Simulation summary

At the evGW0@PBEsol level, tetragonal Al1 K1 Te2 (P4$_{2}$/m) (+1.5% equibiaxial strain in (001)) shows a calculated smallest direct gap of 4.102 eV. According to GW (G0W0 from r2SCAN), BiS2 (C2/m) (-0.8% uniaxial strain along [001]) has a calculated smallest direct gap of 1.792 eV. According to optB86b-vdW, cubic Ge1 Li1 Lu1 Pt1 (F$\bar{4}$3m) (constrained to the LiLuNiGe lattice) has a calculated smallest direct gap of 1.294 eV. According to HSE06+D3(BJ), monoclinic B1 Cl5 Ge1 H3 P1 Si1 (P2$_{1}$/m) (external pressure of 1 GPa) has a calculated smallest direct gap of 3.776 eV. At the HSE06 level, rhombohedral C2 Ca1 O6 Pb1 (R$\bar{3}$) shows a calculated smallest direct gap of 5.809 eV and a median energy of the optical transitions of 9.510 eV. According to HSE06, monoclinic Cl4 H2 Si2 (P2$_{1}$/c) (external pressure of 4 GPa) has a calculated smallest direct gap of 5.616 eV. At the PBEsol level, tetragonal Ag1 Au1 S4 Si1 Zn1 (I$\bar{4}$) (+1% equibiaxial strain in (001)) shows a calculated smallest direct gap of 0.727 eV. According to HSE06, KYHfTiO6 (F-43m) has a calculated smallest direct gap of 3.806 eV and a hole mass (harmonic mean over directions) of 1.141 m_e. According to HSE06, scheelite-type BaMoO4 (I41/a) (-1.5% biaxial strain in the (001) plane) has a calculated smallest direct gap of 5.751 eV, an energy relative to the unstrained cell of 2.845 meV/atom and a mean in-plane stress, positive in tension of -1.664 GPa. Experiment gives unstrained BaMoO4 (scheelite, I41/a) an optical gap of 4.47 eV (powder, ball-milled 30 min at 850 rpm, crystallite size 27 nm, UV-Vis absorption). According to HSE06+D3, HfSn4Se10 (P-3m1) (-4.5% uniaxial strain along [1-100]) has a calculated smallest direct gap of 1.537 eV, an energy relative to the unstrained cell of 18.28 meV/atom and a uniaxial stress, positive in tension of -4.974 GPa. At the evGW0@r2SCAN level, B-Ta$_{2}$O$_{5}$ (uniaxially strained by +2.25% along [100], zero transverse strain) shows a calculated smallest direct gap of 4.940 eV. When unstrained Ta2O5 (Amm2) is measured, the band gap is 4.0 eV (powder, diffuse reflectance). According to r2SCAN+rVV10, triclinic C$_{9}$H$_{5}$N (P$\bar{1}$) (external pressure of 0.5 GPa) has a calculated smallest direct gap of 3.124 eV.